Calculated properties

We ran GGA-PBEsol on TaNbCN in P3m1 and found that its elastic Debye temperature is 581.0 K.
We ran PBE+D3(BJ) on a 2D sheet of β-gallium monosulfide (2-layer) and found that its electron affinity is 3.84 eV.
We ran DFT-LDA on a 2D sheet of Ta2SSe3 in R3m (1-layer-thick film) and found that its density of states within about 0.2 eV of the Fermi level is 0.773 states/eV per atom.
We ran GGA-PBE on a (100) surface slab of Ag2Y3 (thickness: approx. 8 Å) and found that its work function is 3.39 eV.
When a (100)-oriented surface of VTa5C6 in C2/m (t_film = 13.2 Å) is calculated with DFT-LDA, the work function is 3.95 eV.
When a (101)-oriented surface of reidite (zirconium orthosilicate) in I41/a (t_film = 12.9 Å) is calculated with HSE06@PBE, the ionization potential is 7.17 eV.
When Sn2La3Ca in P-3m1 is calculated with GGA-PBE, the density of states within about 0.4 eV of the Fermi level is 1.093 states/eV per atom.
When a (0001)-oriented surface of dhcp aluminium (t_film = 11.8 Å) is calculated with GGA-PBE (remark: doubtful), the density of states within about 0.2 eV of the Fermi level is 0.487 states/eV per atom.
When the point defect v_S^0 in Janus PtSSe (27-atom host supercell, chemical potentials taken from the elemental phases) is calculated with PET-OMat-S (machine-learned potential) (remark: doubtful: it includes the strain energy of another functional's geometry), the formation energy is 1.49 eV.
We ran PBE+D3(BJ) on the point defect Zn_Al (site 3 of 3) in AlInSe2 in Cm (11.1% Zn-doped) (remark: doubtful) and found that its net spin moment of the cell is 0.341 μB and its largest spin moment on one atom is 0.026 μB.
When VLiOS in R3m is calculated with GGA-PBEsol, the volume is 11.0 Å³ per atom.
When a (001)-oriented surface of RuSbS in P21/c (t_film = 11.5 Å) is calculated with RPBE, the work function is 4.53 eV.
When a 2D sheet of MoSSe is calculated with HSE06@PBE, the ionization potential is 5.69 eV.
When a (11-20)-oriented surface of Si2CGe in R3m (t_film = 3.4 Å) is calculated with GGA-PBEsol, the mean distance to the nearest neighbour is 1.990 Å, the distance between the film's outermost nuclei is 2.902 Å and the shortest distance between two atoms is 1.753 Å.
When a (10-10)-oriented surface of anti-CdI2-type dititanium monoxide (t_film = 12.9 Å) is calculated with r²SCAN, the density of states within about 0.2 eV of the Fermi level is 0.990 states/eV per atom.
We ran GGA-PBE on SnHfScKO6 in Pm and found that its mean electron effective mass is 0.46 electron masses.
We ran r2SCAN+SOC on Cl substituting for C in Hf2CN in P-1 (1 in 8) and found that its density of states within about 0.4 eV of the Fermi level is 0.241 states/eV per atom.
When the point defect W_Ta in Co6NbTa in P4/mmm (sublattice concentration 1/4) is calculated with GGA-PBE, the substitution energy is 0.62 eV.
When a (10-10)-oriented surface of CdMgSe2 in P63mc (t_film = 3.7 Å) is calculated with GGA-PBE, the electron affinity is 3.65 eV.
Experimentally, Pd (Fm-3m) has a vacancy formation energy of 1.85 eV (by positron annihilation). We ran SevenNet-0 (machine-learned potential) on the point defect v_Pd^0 in palladium in Fm-3m (27-atom host supercell, chemical potentials taken from the elemental phases) and found that its formation energy is 0.95 eV.
We ran r²SCAN on a (110) surface slab of boron nitride (thickness: approx. 8 Å) and found that its ionization potential is 6.84 eV.
When a (100)-oriented surface of Hf4CN in Cmmm (t_film = 11.4 Å) is calculated with GGA-PBEsol, the work function is 3.14 eV.
When a (11-20)-oriented surface of TiSiC2 in P63mc (t_film = 6.4 Å) is calculated with GGA-PBEsol, the ionization potential is 4.49 eV.
When a 2D sheet of tolbachite (cupric chloride) in C2/m (3-layer) is calculated with PBE+D3(BJ), the electron affinity is 6.49 eV.